First-principles data

We ran HSE06 on Ac2S2Se [P-3m1] and found that its theoretical smallest direct gap is 3.64 eV.
When IrPS [P213] is calculated with PBE, the net magnetic moment μ is 0.0 μB per atom.
We ran r2SCAN on CoGaTi2 [F-43m] and found that its net magnetic moment μ is 0.5 μB per atom.
When AsAuBa [P63/mmc] is calculated with r2SCAN, the heat of formation is -1.1 eV/atom.
When FePt2V [P4/mmm] is calculated with PBE, the volume is 14 Å3/atom.
We ran HSE06 on Cs2TiF6 (cesium hexafluorotitanate) [Fm-3m] and found that its volume is 22 Å3/atom. In experiments on Cs2TiF6 (P-3m1), the volume is 18.59 Å³/atom (295 K, diffraction).
When MgMn2Te3 [P63/mcm] is calculated with r2SCAN+rVV10, the maximum on-site magnetic moment is 4.40 μ_B, the net magnetization is 0.00 T and the ferromagnetic stabilization energy relative to the lowest competing magnetic order is -115 meV per magnetic atom.
When Al2Ir3Mn [P-3m1] is calculated with r2SCAN, the maximum on-site magnetic moment is 3.77 μ_B, the net magnetization is 0.00 T, the absolute value of the spin polarization at EF is 0.0 % and the ferromagnetic stabilization energy relative to the lowest competing magnetic order is -21.7 meV per magnetic atom.
When LuO(OH) [P21/m] is calculated with r2SCAN+D4, the crystal density is 8.42 g/cm³ and the decomposition energy ΔEd (compound minus competing phases) is -24 meV per atom.
We ran r2SCAN on NbIn8S [P-3m1] and found that its volume is 25 Å3/atom.
We ran r2SCAN on ZrNi4Te [F-43m] and found that its heat of formation is -0.2 eV/atom.
When AsMn2RbS [I4mm] is calculated with HSE06, the heat of formation is -0.9 eV/atom.
We ran r2SCAN on MnUF6 [R-3] and found that its crystal density is 4.60 g/cm³ and its atomization energy per atom is 5.30 eV/atom.
We ran r2SCAN on Sr4MnO5 [Pmmm] and found that its crystal density is 5.13 g/cm³, its decomposition energy ΔEd (compound minus competing phases) is 18 meV per atom, its atomization energy per atom is 5.23 eV/atom and its DOS(EF) is 0.11 per eV per atom.
When AlKTe2 [I-42d] is calculated with HSE06, the theoretical energy gap is 3.0 eV.
When BaSi6ON8 [Pnnm] is calculated with r2SCAN, the net magnetic moment μ is 0.0 μB per atom.
We ran r2SCAN on K2MnPbS4 [I222] and found that its heat of formation is -0.9 eV/atom.
We ran HSE06 on LiTl2AuF6 [I4/mmm] and found that its volume is 16 Å3/atom.
We ran r2SCAN+rVV10 on CoFeS4 [P21/c] and found that its maximum on-site magnetic moment is 0.99 μ_B, its net magnetization is 0.14 T, its absolute value of the spin polarization at EF is 100 % and its ferromagnetic stabilization energy relative to the lowest competing magnetic order is 13 meV per magnetic atom.
When Br4HfZr [Pmn21] is calculated with HSE06, the theoretical smallest direct gap is 1.07 eV.
When BrGaSe [Pnma] is calculated with DD-r2SCANH with spin-orbit coupling, the energy by which the lowest direct gap exceeds the band gap with the DD-r2SCANH functional is 0.00 eV.
When Hf2O6TaV [P-1] is calculated with PBE, the volume is 14 Å3/atom.
We ran r2SCAN+rVV10 on Br6CsRbSc2 [P-6m2] and found that its volume is 32 Å3/atom.
We ran r2SCAN+U, with Eu²⁺ and U = 5 eV on AuEu2HPd5 [Ima2] and found that its bottom of the unoccupied 4f states (r2SCAN+U) is 9.4 eV and its top of the occupied 4f states (r2SCAN+U) is -0.6 eV.